DFT results

r²SCAN+rVV10 predicts that tetragonal ScPSe (space group P4/nmm, #129) has a volume of 18.0 Å³/atom. vdW-DF-cx predicts that monoclinic Al2SnSe4 (space group C2, #5) has a volume of 26.2 Å³/atom. PBE predicts that orthorhombic NbRh (space group Pmma, #51) has a volume of 15.9 Å³/atom. In experiments on it, the volume is 15.25 Å³/atom (diffraction). r2SCAN predicts that orthorhombic K2Zr11NbTe8 (space group Cmmm, #65) has a volume of 28.7 Å³/atom.